Computed values

formula & symmetry & case & experiment & functional & remark & result \\
\hline
Ag$_2$GeS$_3$ & Cm & - & Ag2GeS3 (Cmc21): band gap = 1.98 eV (optical absorption edge) & hybrid DFT (HSE06) & - & theoretical largest E$_g$ near the Fermi energy 1.640 eV; theoretical energy gap between occupied and unoccupied states 1.640 eV \\
Gd$_2$O$_3$ & - & film with its surfaces parallel to the (0001) planes, about 12 Å thick & - & LDA (VWN) & - & net magnetic moment μ 2.80 μB/atom \\
Cd6Hg12Zn3Te19I2 & Cm & close pair & - & DFT (r2SCAN) & doubtful: the reference from which the result counts may be unsound & E(pair) − E(isolated defects) 0.420 eV \\
Mg2Pt5P2 & P4/mmm & - & - & hybrid DFT (HSE06) & doubtful: it includes the strain energy of another functional's geometry & formation energy per atom -0.84 eV/atom \\
CuSiO$_3$ & Pmma & - & - & LAK & not the ground state; doubtful: it includes the strain energy of another functional's geometry & formation energy per atom -2.19 eV/atom \\
ZnPVO$_5$ & C2/c & neutral vacant Zn site, 32-atom cell, from the pure elements & - & r2SCAN+D3(BJ) & - & ΔE$_f$ 1.17 eV \\
HfRhCuAl & F-43m & (110) surface, 8.8 Å film & - & DFT (r2SCAN) & - & avg. NN distance r$_{NN}$ 2.610 angstrom; separation of the film's two opposite outermost atomic planes 6.788 angstrom; shortest interatomic contact 2.571 angstrom \\
Sc4FeBi & C2/c & (001) surface, 10.3 Å film & - & DFT (r2SCAN) & - & surface energy σ 1.35 J/m² \\
Ce1 Pd2 Si2 & I4/mmm, No. 139 & - & ordered moment = 0.62 μB (ThCr2Si2-type tetragonal, for Ce, neutron diffraction) & DFT (PBEsol) & - & spin polarization near E$_F$ 24.27 %; largest local magnetic moment (spin contribution) 0.262 μ_B \\
SrMg2As2 & P-3m1 & (10-11) surface, 13.5 Å film & - & BEEF-vdW & - & E$_{vac}$ − E$_{CBM}$ 2.68 eV \\
Ba$_6$Zn$_6$Ge$_3$Sn$_2$Si & P$\bar{6}$2m & - & - & DFT (PBEsol) & - & density of states within about 0.4 eV of the Fermi energy 0.417 states/eV per atom; mixing enthalpy with respect to P$\bar{6}$m2 Ba$_2$Zn$_2$GeSn and P$\bar{6}$m2 Ba$_2$Zn$_2$GeSi -3.158 meV per atom \\
Hg5Zn2Te7 & F222 & Al substituting for Hg (site 1 of 3), 1 in 10 & - & DFT (PBEsol) & doubtful: it relaxed to a cell whose proportions differ from the given one's by over 8% & energy of substitution -0.01 eV \\
Ru$_3$PtAl$_4$ & R$\bar{3}$m & (11$\bar{2}$0) surface plane, 10.5 Å film & - & PET-MAD-S 1.6 (machine-learned potential) & - & surface energy σ 2.41 J/m² \\
PtCoCu$_2$Al$_4$ & I4/mmm & - & - & HSE12s & - & density of states within about 0.4 eV of the Fermi energy 0.235 states/eV per atom \\
LiLa$_2$SbO$_6$ & P2$_1$/c & neutral interstitial H atom, 40-atom cell, from the pure elements & - & hybrid DFT (HSE06) & doubtful: it includes the strain energy of another functional's geometry & ΔE$_f$ 2.18 eV \\
NaLiRa$_2$Ag$_2$As$_4$ & C222 & - & - & LAK & - & density of states within about 0.4 eV of the Fermi energy 0.105 states/eV per atom \\